Calculated properties

crystal; space group; system; observed; theory; remark; result
HfGeO4; No. 88; ε = -1.5% along [100], all other strain components zero; -; RPBE; doubtful; mean electron mass 0.72 electron masses
KCu2TaSe4 (potassium copper tantalum selenide); No. 40; under biaxial strain of +2% in the (010) plane; unstrained KCu2TaSe4 (Ama2): volume = 25.52 Å³/atom (diffraction); r2SCAN; -; volume 26.9 Å³ per atom
CaSc2Si2O8; No. 165; -; -; vdW-DF-cx; doubtful: it includes the strain energy of another functional's geometry; energy of formation -3.22 eV per atom
PbBiSbTe4; No. 119; -; -; r2SCAN; -; volume 35.9 Å³ per atom
Ir2Pt2GeSi3; Pm; +3% uniaxial strain along [100]; -; PBEsol; -; "density of states within about 0.2 eV of the Fermi level 0.192 states/eV per atom; energy relative to the unstrained cell 11.98 meV/atom; uniaxial stress, positive in tension 7.923 GPa"
TaNbP2 (tantalum niobium phosphide); No. 44; -; -; LDA; -; volume 15.3 Å³ per atom
VO2 (vanadium oxide); No. 136; same cell size and shape as SnO2; -; PBEsol; -; lowest optical phonon at the zone centre (negative if imaginary) -384.0 cm⁻¹
Ta2NbP3 (tantalum niobium phosphide); No. 187; -; -; PET-OMAD-S (machine-learned potential); -; volume 15.5 Å³ per atom
Ag; No. 225; -; volume = 17.05 Å³/atom (293 K, diffraction); PBE; -; volume 17.8 Å³ per atom
In2PAs; No. 115; -; -; PBEsol; -; lowest optical phonon at the zone centre (negative if imaginary) 55.47 cm⁻¹
NiO; Fm-3m; -; -; PBEsol; "not the ground state; doubtful"; density of states within about 0.2 eV of the Fermi level 0.874 states/eV per atom
GaSb (gallium antimonide); No. 119; pressurized to 0.5 GPa; -; PBEsol; -; "density of states within about 0.2 eV of the Fermi level 0.378 states/eV per atom; mean Fermi velocity 12.34 10⁵ m/s"
Pt3CoGeSi3; No. 6; pressurized to 16 GPa; -; PBE; -; volume 13.7 Å³ per atom
ZnGeAs2; No. 160; -; -; r2SCAN; -; "density of states within about 0.2 eV of the Fermi level 0.127 states/eV per atom; energy relative to the I-42d structure 71.53 meV/atom"
CdS (cadmium sulfide); No. 186; -; CdS (phase not stated): electron mass = 0.21 m_e (averaged effective mass); GLLB-SC; -; mean electron mass 0.17 electron masses
SnSi4 (tin silicide); No. 160; -; -; PBEsol; -; lowest optical phonon at the zone centre (negative if imaginary) 44.97 cm⁻¹